First-principles data

- layered hexagonal AlN in P63/mmc, (11-20) surface, 9.9 Å film: HSE06@PBE ionization potential 5.5 eV [expt.: AlN (P63mc): ionisation energy 9.5 eV (air-exposed epitaxial film, unchanged after sputter and anneal, synchrotron ARUPS)]
- Sb$_{2}$Se$_{3}$ (antimony selenide), two-dimensional structure: HSE06@PBE ionization potential 5.7 eV
- GaAlO$_{3}$ in R-3: MACE-MPA-0 (machine-learned potential) mean atomic volume 9 A^3/atom
- Li3Pb in Fm-3m, neutral Li vacancy (next to 4 Li and 4 Pb), 32-atom cell, Pb-rich: PBEsol E$_{f}$ 0.7 eV
- ordered Hf$_{0.25}$Zr$_{0.25}$Ti$_{0.5}$N in I-4m2: WC density of states within about 0.4 eV of the Fermi energy 0.390 states/eV per atom
- ordered W$_{0.5}$Mo$_{0.5}$S$_{2}$ in Pm, two-dimensional structure, 4-layer stack: PBE+D3(BJ) calculated lowest direct band-gap energy E$_{dir}$ 1.493 eV [expt.: bulk W0.5Mo0.5S2 (alloy, P63/mmc): smallest direct gap 1.92 eV (80 K, reflectance)]
- ordered Ta$_{0.5}$Nb$_{0.5}$N(10-10) surface in P-3m1, 7.6-Å-thick slab: PBE density of states within about 0.2 eV of the Fermi energy 0.487 states/eV per atom
- ordered PbS$_{0.5}$Se$_{0.5}$(100) surface in Pmn2$_{1}$, 6.4-Å-thick slab: LDA ionization potential 4.7 eV